orthorhombic BAlNSb (Pmm2), under an applied pressure of 12 GPa by PBE → theoretical bandgap energy 0.00 eV
trigonal MgCd$_{2}$Zn$_{3}$O$_{6}$ (P3m1) by LDA → average volume per atom 12.6 Å³/atom
IrAuRuAl (Pmmm), at 9 GPa by PBEsol → cell parameter a 3.585 Å, lattice parameter b 3.926 Å, unit-cell parameter c 3.961 Å, mass density 15.40 g/cm^3, mean nearest-neighbour (NN) spacing 2.658 Å
hexagonal In$_{3}$V$_{3}$N$_{8}$ (P$\bar{6}$), under biaxial strain of -0.8% in the (0001) plane by PBE (remark: doubtful: the gap is so narrow that the bands may be crossed or inverted) → theoretical E$_{g}$^dir 0.785 eV
GaBCO, 2D sheet, constrained to the AlBCO lattice by PBEsol → min. optical phonon freq. at Γ (imag. as negative) 118.3 cm^-1
rhombohedral TlSbO$_{3}$ (R$\bar{3}$) by PBE → second-order elastic constant C$_{33}$ 2.40 GPa, second-order elastic constant C$_{44}$ 1.83 GPa, Poisson's ratio (Hill) 0.263
monoclinic Ge$_{4}$SSe$_{2}$Te (Cm) by PBEsol → average Ge-site bond length (6 nearest neighbors) 2.830 Å
ZrCl4 (P2/c), -1.2% biaxial strain in the (010) plane by PBE+D3(BJ) → cell parameter a 6.249 Å, lattice parameter b 7.476 Å, unit-cell parameter c 6.134 Å, mass density 2.850 g/cm^3, mean nearest-neighbour (NN) spacing 2.392 Å, shortest Zr nearest-neighbour distance 2.324 Å [expt.: ZrCl4 (P2/c): a = 6.361, b = 7.407, c = 6.256 Å (X-ray diffraction, on the paper's own axes); unstrained ZrCl4 (P2/c): density = 2.8 g/cm³ (298 K)]
defect chalcopyrite HgAl$_{2}$S$_{4}$ by PBEsol → theoretical bandgap energy 2.18 eV
WTiSe2Te2 (P3m1) by rev-vdW-DF2 → ΔH$_{f}$ -0.54 eV per atom
WV4CN4 (P3m1) by PET-OMat-S (machine-learned potential) → ΔH$_{f}$ -0.89 eV per atom
rhombohedral KLiNb$_{2}$O$_{6}$ (R3m), ordered R3m structure with 20% unlike-atom pairs by PBE → E − E(R3 ordering) 309.3 meV per atom
monoclinic Zn$_{2}$Al$_{3}$InSe$_{8}$ (C2) by HSE06@PBE → theoretical bandgap energy 2.68 eV
monoclinic GeSi$_{11}$ (Cm), under biaxial strain of +3.6% in the (001) plane by optB88-vdW (remark: doubtful: the gap is so narrow that the bands may be inverted) → m$_{h}$* (harmonic average over directions) 0.186 m0
orthorhombic GaB$_{2}$N$_{2}$P (Amm2) by r2SCAN+rVV10 → average volume per atom 13.0 Å³/atom
monoclinic Ge$_{3}$Sn$_{2}$SiN$_{8}$ (Pm), ε_[100] = +1%, uniaxial by PBEsol → longest Ge–neighbour distance in the first coordination sphere 1.871 Å, average lateral strain -0.292 %
rhombohedral BaCdF$_{4}$ (R$\bar{3}$m) by PBE → average volume per atom 17.1 Å³/atom
rhombohedral InB$_{3}$Sb$_{4}$ (R3m) by PBE → average volume per atom 22.8 Å³/atom
HfZr2TiN4 (P2/m) by PBE → mass density 8.442 g/cm^3, mean nearest-neighbour (NN) spacing 2.229 Å
cubic AlMoCo$_{4}$ (F$\bar{4}$3m) by EAM (force field) → longitudinal wave velocity of the polycrystalline aggregate 5.442 km/s, S-wave velocity of the polycrystalline material 2.816 km/s, θ$_{D}$ from the mean sound velocity 396.6 K
L10 NiFe by r2SCAN → net spin moment 1.75 μB/atom [expt.: Fe0.5Ni0.5 (alloy, Fm-3m): saturation moment per atom = 1.65 μB (magnetisation)]
RbLiBi2O6 (R3) by PW91 (remark: doubtful: it includes the strain energy of another functional's geometry) → ΔH$_{f}$ -1.12 eV per atom
Ag4Cd2CS2 (P4/mmm), at 1.5 GPa by PBEsol (remark: doubtful) → near-Fermi-level density of states (DOS, window half-width ≈ 0.2 eV) 0.327 states/eV per atom
CdI$_{2}$, 2D sheet, isotropic in-plane strain of +3% by PBEsol → m$_{h}$* (harmonic average over directions) 0.633 m0, energy difference ΔE with respect to the unstrained lattice 9.638 meV per atom, avg. in-plane σ$_{2D}$ (tension > 0) 0.955 N/m